DFT results

| Crystal | Space group | System | measured | Functional | Remark | Result |
|---|---|---|---|---|---|---|
| trigonal GaInP2 | P3m1, no. 156 | +1.5% biaxial strain in the (0001) plane, other dimensions held | - | GFN1-xTB (tight binding) | - | strain-induced change in total energy 5.327 meV atom⁻¹; avg. in-plane stress (+ = tension) 2.297 GPa |
| orthorhombic Pb3Sn2Si3 | Amm2, no. 38 | -0.75% biaxial strain in the (001) plane | - | PBEsol | - | strain-induced change in total energy 0.710 meV atom⁻¹; avg. in-plane stress (+ = tension) -0.484 GPa |
| Ag7Cu | R-3m | - | - | r²SCAN | - | a 2.884 Å; unit-cell parameter c 55.44 Å; density 10.21 g/cm^3; nearest-neighbor distance averaged over all atoms 2.809 Å; shortest Cu nearest-neighbour distance 2.682 Å; maximum distance from Cu to its first-shell neighbors 2.884 Å |
| monoclinic Sr2ZnPBi | P2_1/m, no. 11 | - | - | MACE-MPA-0 (machine-learned potential) | without LO-TO splitting | maximum zone-center phonon frequency (no LO-TO splitting) 332 cm⁻¹ |
| tetragonal Ta3Si | I-4, no. 82 | - | - | r2SCAN+SOC | - | average volume per atom 17 A^3/atom |
| VCoGe | P63mc | - | - | PET-OMat-S (machine-learned potential) | - | bulk modulus B_0 137 GPa |
| triclinic Sc2Y5LaO12 | P1, no. 1 | - | - | r²SCAN | - | a 6.605 Å; unit cell dimension b 6.607 Å; unit-cell parameter c 6.667 Å; density 4.950 g/cm^3; nearest-neighbor distance averaged over all atoms 2.165 Å; shortest Y nearest-neighbour distance 2.218 Å |
| orthorhombic ZnCaO2 | Pmmn, no. 59 | - | - | MS0 | - | electron effective mass 0.33 mₑ |
| triclinic arsenic trisulfide | P-1, no. 2 | - | - | HSE06+D3 | - | maximum distance from As to its first-shell neighbors 2.264 Å |
| cubic HgBe3S4 | P-43m, no. 215 | - | - | PBEsol | - | bulk modulus B_0 86 GPa |
| tetragonal Ga5Fe | I4/mcm, no. 140 | - | - | r²SCAN | - | bulk modulus B_0 83 GPa |
| tetragonal Cu5Pt3 | P4mm, no. 99 | on the lattice of Ni3Cu5 | - | PBEsol | - | nearest-neighbor distance averaged over all atoms 2.416 Å; ⟨d⟩ from the Pt site to its 12 NNs 2.547 Å |
| CsPbI3 | Cmcm | - | CsPbI3 (Pnma): volume = 47.46 Å³/atom (295 K, diffraction) | WC | - | average volume per atom 44 A^3/atom |
| tetragonal ZnPt5Fe2 | I4/mmm, no. 139 | spins ferromagnetic | - | r2SCAN+rVV10 | - | E_f -0.4 eV/atom |
| orthorhombic RhCa2 | Pnma, no. 62 | - | - | PET-OMat-S (machine-learned potential) | - | E_f -0.3 eV/atom |
| tetragonal ZnRu3Ta8 | P4/mmm, no. 123 | - | - | HSE06 | - | DOS near E_F (about ±0.4 eV) 0.573 states/eV per atom; Hill shear modulus 79.06 GPa; polycrystalline Young's modulus (Hill) 213.4 GPa; elastic constant C11 311.9 GPa; elastic constant C12 259.1 GPa; elastic constant C13 166.9 GPa |
| monoclinic Sr2CuPBi | P2_1/m, no. 11 | - | - | MACE-MPA-0 (machine-learned potential) | - | bulk modulus B_0 27 GPa |
| Nb3Ag | Pm-3n | - | - | PBEsol | - | average volume per atom 17 A^3/atom |
| orthorhombic In3Y3Si | Imm2, no. 44 | - | - | PBEsol | - | average volume per atom 25 A^3/atom |
| As4Te3 | R-3m | - | - | r²SCAN | - | density 6.092 g/cm^3; nearest-neighbor distance averaged over all atoms 2.779 Å; a 3.995 Å; unit-cell parameter c 40.38 Å; mean distance between the As site and its first-shell neighbors 2.801 Å |
| orthorhombic Co5IrSc6 | Cmmm, no. 65 | +4.5% uniaxial strain along [001], other dimensions held | - | HSE06 | - | calculated bandgap 0.0 eV |
| orthorhombic MoTi2N3 | Immm, no. 71 | - | - | LDA | - | DOS near E_F (about ±0.2 eV) 0.446 states/eV per atom |
| C6H2B2Cl2Se4 | P-1 | - | - | HSE06+D3(BJ) | doubtful: it includes the strain energy of another functional's geometry | E_f -0.1 eV/atom |
| tetragonal AuFeY2 | P4/mmm, no. 123 | +0.75% biaxial strain in the (001) plane | - | PBEsol | - | strain component in the direction normal to (001) -0.750 % |